{"compound": "Co₂GdSi₂", "space_group": "I4/mmm, tetragonal", "system": "+1.2% uniaxial strain along [001]", "method": "MACE-MPA-0 (machine-learned potential)", "energy difference ΔE with respect to the unstrained lattice [meV per atom]": 0.884, "uniaxial stress (tension positive) [GPa]": 1.589}
{"compound": "O₂Ti(B)", "system": "-2% biaxial strain in the (001) plane", "method": "GFN1-xTB (tight binding)", "atomic volume [Å³/atom]": 10.3, "experiment": "unstrained TiO2 (P42/mnm): volume = 10.39 Å³/atom (300 K, diffraction)"}
{"compound": "CaO₆SrTi₂", "space_group": "P4/mmm, tetragonal", "method": "revTPSS", "remark": "doubtful: it includes the strain energy of another functional's geometry", "enthalpy of formation [eV/atom]": -3.16}
{"compound": "wurtzite GaAs", "space_group": "P63mc", "method": "LDA", "Voigt–Reuss–Hill shear modulus [GPa]": 43.75, "Young's modulus E in the Hill approximation [GPa]": 110.1, "single-crystal elastic constant C11 [GPa]": 140.6, "single-crystal elastic constant C12 [GPa]": 50.91, "single-crystal elastic constant C13 [GPa]": 34.44, "experiment": "GaAs (F-43m): shear modulus = 48.7 GPa, Young's modulus = 117 GPa"}
{"compound": "CdCo₂O₄Zn", "space_group": "Cm, monoclinic", "method": "PBEsol", "remark": "not the ground state", "mean density of states in a window of roughly ±0.2 eV centred on EF [states/eV per atom]": 0.536, "spin polarisation in the vicinity of the Fermi level [%]": -95.22, "largest on-site spin moment [μ_B]": 2.594}
{"compound": "AlCuTe₂", "space_group": "P3m1, trigonal", "system": "+0.5% biaxial strain in the (0001) plane", "method": "PET-MAD-S 1.6+D3(BJ) (machine-learned potential)", "remark": "without LO-TO splitting", "maximum zone-center phonon frequency (no LO-TO splitting) [1/cm]": 378}
{"compound": "GeSb₄SnTe₈", "space_group": "Cm, monoclinic", "system": "+1.2% biaxial strain in the (001) plane", "method": "PBEsol", "a-axis lattice constant [Å]": 13.76, "cell parameter along the b axis [Å]": 6.104, "c lattice constant [Å]": 12.16, "density ρ [g/cm^3]": 6.159, "mean nearest-neighbor separation [Å]": 2.882, "smallest first-neighbour distance of tin [Å]": 2.890}
{"compound": "Al2CS", "space_group": "P3m1", "method": "LDA", "Debye temperature derived from elastic moduli [K]": 640.9}
{"compound": "NbSbBr", "space_group": "P-6m2", "method": "MS2", "mean density of states in a window of roughly ±0.2 eV centred on EF [states/eV per atom]": 0.683}
{"compound": "S₄Tl₂ZnZr", "space_group": "C2/m, monoclinic", "method": "PBE", "a-axis lattice constant [Å]": 15.03, "cell parameter along the b axis [Å]": 3.713, "c lattice constant [Å]": 6.862, "density ρ [g/cm^3]": 6.054, "mean nearest-neighbor separation [Å]": 2.650, "lattice parameter β (conventional cell) [°]": 96.42}
{"compound": "As₄B₃In", "space_group": "P4̄3m, cubic", "method": "MS2", "atomic volume [Å³/atom]": 16.9}
{"compound": "cubic antiperovskite OPbSr₃", "method": "PBE+D3(BJ)", "bulk modulus K [GPa]": 43}
{"compound": "GeO₄Sn", "space_group": "Cmmm, orthorhombic", "method": "HSE06", "calculated bandgap [eV]": 2.42}
{"compound": "FeRuSe₄", "space_group": "P2/m, monoclinic", "method": "r2SCAN", "remark": "without LO-TO splitting", "maximum zone-center phonon frequency (no LO-TO splitting) [1/cm]": 299}
{"compound": "KNa2CuO2", "space_group": "I4mm", "method": "MACE-MPA-0 (machine-learned potential)", "atomic volume [Å³/atom]": 17.6}
{"compound": "MoS₈WZr₂", "space_group": "P3m1, trigonal", "method": "LDA", "remark": "doubtful", "mean density of states in a window of roughly ±0.4 eV centred on EF [states/eV per atom]": 0.166}